First-principles data

At the r2SCAN0 level, Sr4V2O21Se6 (space group Fdd2) shows an atomic volume of 14.9 Å^3/atom. Experiment gives it a volume of 14.90 Å³/atom (296 K, diffraction). At the DFT (LDA) level, MnCo2Ge (space group Fm-3m) shows a magnetic moment of 1.25 μB/atom. Measurements on it find a saturation moment per atom of 1.27 μB (magnetisation measurement).